rhombohedral Ba$_{3}$Y$_{4}$O$_{9}$ (space group R3), tantalum atom occupying an yttrium lattice site (site 4 of 4), 25% Ta-doped by TASK => theoretical max. energy gap near E$_{F}$ 4.147 eV, theoretical energy gap between occupied and unoccupied states 0.067 eV; vs experimental value: undoped Ba3Y4O9 (R3): band gap 5.59 eV (powder, diffuse reflectance)
monoclinic K$_{2}$PuCl$_{6}$ (110) (space group C2/m), 11.7 Å thick film by r2SCAN (remark: doubtful: the cells may be in different spin or electronic states, so their differences needn't come from the stated change) => largest atomic spin magnetic moment 4.332 Bohr magnetons